At the PBE level, Cl1 Er1 H2 O2 in P21/m, monoclinic shows a V/N of 12.1 A^3/atom. Experimentally, Cl1 Er1 H2 O2 (P21/m) has a volume of 11.92 Å³/atom (140 K, diffraction).

According to r²SCAN+U, Li11Co6O18 in P1 has a V/N of 8.2 A^3/atom.

According to r²SCAN+U, nickel(II) pyrovanadate in C2/m, monoclinic has a V/N of 11.8 A^3/atom. When Ni2V2O7 (P21/c) is measured, the volume is 11.33 Å³/atom (diffraction).

At the r²SCAN+rVV10 level, As4 Ga1 Li1 Mn4 in I-42m, tetragonal shows a V/N of 20.4 A^3/atom.

According to r²SCAN+rVV10, Ga1 K1 Se6 Sn2 in P1, triclinic has a V/N of 29.7 A^3/atom.

At the PBEsol level, Zr4CoNi5Sn4 in P-42m shows a V/N of 16.7 A^3/atom.

According to r²SCAN, Al3 Th1 in P63/mmc, hexagonal has a V/N of 21.2 A^3/atom.

According to r²SCAN, Pd6Tl2B in Fm-3m has a V/N of 15.7 A^3/atom.

At the r²SCAN+U level, Fe1 Lu2 O5 in C2/c, monoclinic shows a V/N of 11.9 A^3/atom.

At the r²SCAN+rVV10 level, B1 Ni1 O3 in R-3c, rhombohedral shows a V/N of 8.1 A^3/atom.

At the r²SCAN+rVV10 level, cobaltic fluoride in R-3c, rhombohedral shows a V/N of 11.4 A^3/atom. Experimentally, CoF3 (R-3c) has a volume of 12.09 Å³/atom (diffraction).

At the r²SCAN+D3 level, H2 Mg1 O4 Ti1 in P21/c, monoclinic shows a V/N of 8.1 A^3/atom.